DFT results

compound  space group  system  functional  remark  volume [Å³ per atom]  measured
monoclinic SnHgCu2Se3Te  No. 8  -  HSE06  -  26  -
rhombohedral sulfur  -  at 1 GPa  SevenNet-l3i5+D3(BJ) (machine-learned potential)  doubtful: it relaxed to a cell whose proportions differ from the given one's by over 8%  20  S (R-3) at ambient pressure: volume = 23.56 Å³/atom (183 K, diffraction)
ZrTiSi  I4/mmm  +2.4% biaxial strain in the (001) plane  LDA  -  17  -
orthorhombic CuPt3Mo4  No. 35  -  r2SCAN  -  15  -
rhombohedral CrYF6  No. 148  (0001) in-plane biaxial strain of -3%  PBEsol  -  16  -
hexagonal RuW5N6  No. 187  -  HSE06  -  10  -
Ag2SiS3  Cmc21  -  PET-OMat-S (machine-learned potential)  -  22  -
ZrTiPt2Si2  P-4m2  -  PBEsol  -  18  -
tetragonal trititanium aluminide (Ti3Al)  No. 139  -  PBEsol  -  16  Ti3Al (P63/mmc): volume = 16.72 Å³/atom (300 K, diffraction)
alpha-tin  No. 227  (111) in-plane biaxial strain of -1%  PBEsol  -  35  unstrained Sn (Fd-3m): volume = 34.19 Å³/atom (diffraction)
tetragonal ZnCu2GeTe4  No. 121  -1.5% axial strain in the [110] direction  PBEsol  -  26  -
Ba2AgCuP2  P-6m2  -  LDA  -  23  -
tetragonal SnGdN  No. 129  at 2 GPa  MACE-MPA-0 (machine-learned potential)  -  21  -
monoclinic SnSrTe2  No. 8  -  r2SCAN  -  36  -
orthorhombic Al3CuTiPt  No. 25  -  vdW-DF-cx  -  17  -
hexagonal LuCaNaH6  No. 174  (0001) in-plane biaxial strain of -0.5%  r2SCAN  -  11  -
trigonal Cs6OTe2  No. 164  -  SevenNet-l3i5 (machine-learned potential)  -  44  -
tetragonal SnTaTi2  No. 123  -  HSE06  -  18  -
ilmenite-type zinc metastannate  No. 148  +2.4% axial strain in the [0001] direction  optB88-vdW  -  12  -
tetragonal AgSrBa2  No. 123  -  PET-MAD-S 1.6 (machine-learned potential)  -  46  -
tetragonal Cu2BaAs2  No. 129  -  AM05  -  19  -
cubic ZnCd3S4  No. 215  at 1.5 GPa  r2SCAN  -  23  -
hexagonal HgMg3O4  No. 187  -  SevenNet-0 (machine-learned potential)  -  13  -
Ti4InAl  P-6m2  -  MACE-MPA-0 (machine-learned potential)  -  18  -
RuNi  P-3m1  -  MS-B86bl  -  12  -
4Hb-TaS2  P63/mmc  +1% biaxial strain in the (0001) plane  r²SCAN+D3(BJ)-ATM  -  20  unstrained TaS2 (Fmm2): volume = 35.06 Å³/atom (diffraction)
monoclinic titanium disulfide (TiS2)  No. 12  -  r²SCAN+D3(BJ)  -  19  TiS2 (P-3m1): volume = 19.14 Å³/atom (diffraction)
delafossite copper gallium oxide  -  (10-10) in-plane biaxial strain of +0.5%  HSE06  -  11  unstrained CuGaO2 (R-3m): volume = 11.32 Å³/atom (diffraction)
GeO2  I-4m2  -  HISS  -  18  GeO2 (P42/mnm): volume = 9.22 Å³/atom (diffraction)
B19 IrW  No. 51  (010) in-plane biaxial strain of -0.75%  PBEsol  -  15  unstrained IrW (Pmma): volume = 14.78 Å³/atom (diffraction)
MoNiSi2  P4/nmm  -  PBEsol  -  13  -
tetragonal Nb2V  No. 139  -  HSE06  -  16  -